InGaAl2N4 (space group P-42m), +1.5% biaxial strain in the (100) plane | LDA | lattice parameter c 4.580 Å | ρ 5.218 g/cm3 | average nearest-neighbor distance ⟨dNN⟩ 1.939 Å | minimum first-shell distance around Ga 1.962 Å | longest Ga bond length in the first coordination shell 1.962 Å | lattice strain perpendicular to the (100) planes -1.759 %
Mo5Nb2Ti (space group Cm, #8), ε_biax = -1.6% in the (001) plane | r2SCAN | electronic density of states near the Fermi level (within about 0.2 eV) 0.632 states/eV per atom | strain energy 10.36 meV atom⁻¹ | average in-plane stress (σxx + σyy)/2 (tensile > 0) -6.028 GPa
Al2InN6Sc3 (space group P3m1, #156), external pressure of 2 GPa | PBEsol | atomic volume 10 Å³ per atom
LiTiC2O6 (space group R32) | LDA | electronic density of states near the Fermi level (within about 0.2 eV) 0.329 states/eV per atom | spin polarisation of the electronic states near the Fermi level 99.95 % | maximum atom-resolved spin moment 0.845 Bohr magnetons
PtS2Se2V (space group Pm, #6) | PBE | net spin moment 0.2 μB/atom
CuGa2 (space group Fm-3m, #225) | r2SCAN | electronic density of states near the Fermi level (within about 0.2 eV) 0.290 states/eV per atom | mean carrier speed at the Fermi energy 12.98 10⁵ m/s
cubic PbHfO3 (space group Pm-3m), at 5 GPa | revTPSS | Hill-averaged shear modulus GH 98.15 GPa | Hill Young's modulus EH 253.0 GPa | C11 397.5 GPa | C12 101.1 GPa | C44 74.07 GPa
Al6MoO12 (space group R-3, #148), strained +2.25% in shear between [11-20] and [1-100] | r2SCAN (remark: doubtful) | hole eff. mass (directional harmonic avg.) 1.015 m0
Hg2Nb2O7 pyrochlore, ε_biax = -0.5% in the (001) plane | MACE-MPA-0 (machine-learned potential) (remark: without LO-TO splitting) | ω_max(Γ) 817 cm⁻¹
CuLiS (space group P6_3/mmc, #194) | PBE+D3 | calculated bandgap 0.9 eV [observed: CuLiS (phase not stated): optical gap 2.0 eV (indirect transition assumed, sputtered film, optical transmission and reflection)]
HfO8PbSi2 (space group I-4m2, #119) | HSE06@PBE | calculated minimum direct energy gap 2.677 eV
AgHgO (space group P4/mmm) | SevenNet-0 (machine-learned potential) (remark: without LO-TO splitting) | ω_max(Γ) 414 cm⁻¹
CoMnO8W2 (space group P2, #3) | PBEsol | maximum atom-resolved spin moment 4.120 Bohr magnetons
Ba2O6TiZr (space group P4/mmm, #123), ε_biax = +1% in the (110) plane | PBEsol | strain energy 2.691 meV atom⁻¹ | average in-plane stress (σxx + σyy)/2 (tensile > 0) 3.398 GPa
MnPTe3 (space group C2/m, #12) | PBE (remark: doubtful: it includes the strain energy of another functional's geometry) | E_f 0.0 eV/atom
cubic lanthanum aluminate (space group Pm-3m, #221), -2.25% equibiaxial strain in (001), other strain components zero | PBEsol | calculated minimum direct energy gap 3.355 eV [observed: unstrained LaAlO3 (R-3c): band gap 5.6 eV (single crystal, optical measurement)]
simple cubic tin | PBEsol (remark: doubtful) | electronic density of states near the Fermi level (within about 0.4 eV) 0.577 states/eV per atom
Ge2SSe3Sn2 (space group R-3m, #166), ε_biax = +1.6% in the (0001) plane | LDA | atomic volume 23 Å³ per atom
GaAlPSb (space group Pmm2) | PET-OMAD-S (machine-learned potential) (remark: without LO-TO splitting) | ω_max(Γ) 395 cm⁻¹
Hg3SSeTe (space group P3m1, #156) | PBE (remark: doubtful) | C13 27.12 GPa | C33 70.63 GPa | C44 11.73 GPa
Ga3InS4 (space group P3m1, #156) | r2SCAN+rVV10+SOC | atomic volume 23 Å³ per atom
AlIn3N4 (space group P3m1, #156) | PBEsol | atomic volume 14 Å³ per atom
gamma-germanium nitride | PBEsol | Vickers hardness HV from an empirical formula 25.40 GPa | speed of sound (longitudinal, polycrystalline) 8.388 km/s | transverse elastic wave velocity in the polycrystal 5.076 km/s | Debye characteristic temperature from elastic data 776.5 K [observed: nanoindentation hardness 31 GPa (polycrystal, nanoindentation)]
Ge5Si7 (space group Cm, #8) | Tersoff (force field) | B0 88 GPa